{"formula": "LiCaN", "sg": "Pnma", "xc": "r²SCANh", "ΔEf [eV per atom]": -0.76, "measured": "formation enthalpy = -217 kJ/mol (powder, high-temperature oxide melt drop solution calorimetry)"}
{"formula": "TlOCl", "sg": "R-3m", "xc": "DFT (r2SCAN)", "ΔEf [eV per atom]": -0.81}
{"formula": "K2BiGaF6", "sg": "P2/m", "xc": "DFT (r2SCAN)", "ΔEf [eV per atom]": -2.67}
{"formula": "Li3AlP2", "sg": "Ibam", "xc": "hybrid DFT (HSE06)", "ΔEf [eV per atom]": -0.84}